DFT results

According to DFT-PBE, TaNbO5 (space group Pmm2) (+1% biaxial strain in the (100) plane) has a cell volume per atom of 14.4 Å^3/atom.
According to MACE-MPA-0+D3(BJ) (machine-learned potential), carbon dioxide (space group Ima2) has a cell volume per atom of 9.5 Å^3/atom. When CO2 (Pa-3) is measured, the volume is 14.82 Å³/atom (150 K, diffraction).